First-principles data

r²SCAN gives the (001) surface of Cu2FeGeSe4 [I-42m] (remark: may be polar) a surface energy σ of 0.78 J/m^2.
Experimentally, Fe2NiO4 (Fd-3m) has a thermal conductivity of 12.3 W/(m K) (polycrystal, 93.3% dense, 300 K, laser flash diffusivity). Experimentally, Fe2NiO4 (inverse spinel, Fd-3m) has a thermal conductivity of 3.8 W/(m K) (298 K, approximate value). HSE gives inverse spinel Fe2NiO4 [P4_122] (temperature: 300) (remark: without scattering by spins) a κ_ph at 300 K along the most thermally conductive direction, from the BTE at the HSE06 level of 26.32 W/(m·K), a HSE06-BTE average κ_lat at 300 K with no isotope scattering of 25.37 W/(m·K), a κ_L along a at 300 K (HSE06, BTE) of 24.59 W/(m·K), a phononic thermal conductivity κ_ph parallel to the crystallographic b axis at 300 K from the BTE at the HSE06 level of 24.59 W/(m·K) and a lattice thermal cond. κ_latt ∥ c (T = 300 K, HSE06, Boltzmann eq.) of 26.32 W/(m·K).
r2SCAN+U predicts that PdMnSeO6 [P-31c] has a computed bandgap energy of 1.62 eV.
r2SCAN+D4 predicts that ScSe5 [Cmcm] has a volume per atom of 25.9 Å³/atom.
HSE predicts that ScBiSr2O6 [P2_1/c] has a computed bandgap energy of 3.76 eV.
r²SCAN gives L12 PdCu3 [Pm-3m] a density of 9.96 g/cm^3, an E_hull (compound itself excluded from the hull) of -11 meV/atom, an E_coh of 4.04 eV atom⁻¹ and a total DOS at the Fermi energy of 0.37 per eV per atom.
r²SCAN predicts that Ti5GeSi2 [I4/mcm] has a magnetization M of 0.00 μB per atom.
Boltzmann equation in r2SCAN predicts that Ba3RhC3N3 [P6_3/m] has a wave-like tunneling fraction of the lattice thermal conductivity at 300 K calculated with r2SCAN of 10.48 %, a ratio of largest to smallest principal lattice thermal conductivity at 300 K from the phonon Boltzmann equation at the r²SCAN level of 1.75, a lattice thermal conductivity along the least conductive direction at 300 K (BTE, r2SCAN) of 1.48 W/(m·K), a mean phonon Γ/ω (r2SCAN, 300 K) of 5.3 % and a directionally averaged lattice thermal conductivity κ_L at 300 K from the r2SCAN phonon BTE of 1.85 W/(m·K).
HSE predicts that Mo4Lu2O15 [P2_1/c] has a computed minimum direct energy gap of 5.01 eV, a density of 4.88 g/cm^3 and an E_hull (compound itself excluded from the hull) of 21 meV/atom.
r²SCAN gives Rh4Ni2Hf2B [I4/mmm] a maximum local magnetic moment of 0.18 μ_B, a magnetisation μ_0M of 0.04 T, a magnitude of the spin polarisation of the Fermi-level density of states of 63 % and an energy of the lowest non-ferromagnetic order relative to the ferromagnetic state of 4 meV per magnetic atom.
r²SCAN gives Ni2PuGe2 [P4/nmm] a formation energy from the elements of -0.60 eV atom⁻¹.
r²SCAN predicts that alpha-B has a largest eigenvalue of κ_lat (r2SCAN, phonon BTE, T = 300 K) of 172.09 W/(m·K).
r²SCAN gives O3-TiNaO2 [R-3m] a shear modulus G of 84 GPa and a Young modulus of 209 GPa.
GGA-PBEsol gives NbIrGe [Pnma] a formation energy from the elements of -0.57 eV atom⁻¹.
r²SCAN predicts that Zn5RuTm6 [Cmmm] (remark: 4f levels left out) has a computed bandgap energy of 0.00 eV.
r²SCAN predicts that La2Pd2O5 [P42/m] has a shear modulus G of 57 GPa and a Young modulus of 151 GPa.
r²SCAN predicts that Er3CuAl3Ge2 [P-62m] has a resistivity ρ at 300 K of 34.4 micro-ohm cm.
Experiment gives ZnO (P63mc) a size of the birefringence of 0.016 (hexagonal, at 589 nm) and a refractive index of 2.01 (average index). an independent-particle absorption spectrum (r2SCAN, shifted to HSE06's gap) gives wurtzite ZnO [P63mc] a computed optical absorption edge minus bandgap of 0.01 eV, a refractive-index anisotropy at 589 nm of 0.003 and a n(589 nm) of 2.06.
r2SCAN+rVV10 gives ZnCuAgSiTe4 [I-4] a κ_L along a at 300 K (BTE, r2SCAN) of 2.97 W/(m·K), a κ_L along b at 300 K (r2SCAN, phonon BTE) of 2.97 W/(m·K), a r2SCAN BTE lattice thermal conductivity along c at 300 K of 2.34 W/(m·K), a Λ at κ_cum/κ_L = 0.5 (r2SCAN phonon BTE, 300 K) of 69.1 nm, an isotope-pure κ_ph at T = 300 K, averaged over directions (BTE, r2SCAN) of 2.80 W/(m·K) and a τ_4ph⁻¹/τ_tot⁻¹ for heat-carrying modes (r2SCAN-BTE, T = 300 K) of 17.6 %.
r2SCAN, of the electrons alone, at long wavelengths predicts that Mg3MoO6 [R-3] has a birefringence Δn of 0.050 and an optical refractive index of 2.076.
r²SCAN predicts that Zn2Cu9Sr [I4_1/amd] has a volume per atom of 14.0 Å³/atom.
HSE predicts that CuMg2AlSe4 [I-42m] has a computed bandgap energy of 2.72 eV.
As measured, ZrB2 (P6/mmm) has a work function of 3.7 eV (probably effective work function, thermionic emission). r²SCAN predicts that the (10-11) surface plane of AlB2-type ZrB2 has a work function of 4.09 eV.
r2SCAN, for the best-conducting or the mean polarisation predicts that Zn9Pd4 [I-42m] has a lowest plasmon energy (best-conducting or mean polarization) of 13.01 eV.
r2SCAN, from the Fermi surface gives SnNi2Ho2 [P4/mbm] an average plasma frequency ω_p of 4.09 eV.
r²SCAN gives Zr2Mg3O7 [Cmcm] a magnetization M of 0.00 μB per atom.
r²SCAN gives the (20-1) surface of Ba2Tm2Zn8O13 [Cm] a surface energy σ of 1.06 J/m^2.
r2SCAN, for the best-conducting or the mean polarisation gives PaSc2Fe [Cmcm] (remark: above a zero of ε1 at 1.83 eV that is too damped to count) a lowest plasmon energy (best-conducting or mean polarization) of 9.53 eV.
AMSET without the carriers' screening of phonons (r2SCAN's bands fitted to HSE06's, with spin-orbit coupling) predicts that ordered Mg0.5Cd0.5Te [P-4m2] has a μ_e (AMSET, 600 K) of 108 cm² V⁻¹ s⁻¹, a maximum n-type power factor at 600 K (AMSET) of 3.8 μW/(cm K²), a Seebeck coefficient calculated with AMSET at 600 K and an electron concentration of 10¹⁹ cm⁻³ of -167 μV K⁻¹, a peak n-type ZT at 600 K with an assumed lattice thermal conductivity of 0.19, a second-best-axis μ_n at 600 K computed with AMSET of 112 cm² V⁻¹ s⁻¹ and a polar optical phonon scattering rate of electrons in the pure crystal at 600 K of 93.6 per ps.
r²SCAN predicts that the (131) surface plane of Sn3InY2 [Cmmm] has a surface energy σ of 0.75 J/m^2.
r2SCAN+U gives MnSb4O12 [P1] a volume per atom of 11.8 Å³/atom.
r2SCAN+rVV10 gives Li2Ti4O9 [P-3c1] a volume per atom of 9.9 Å³/atom.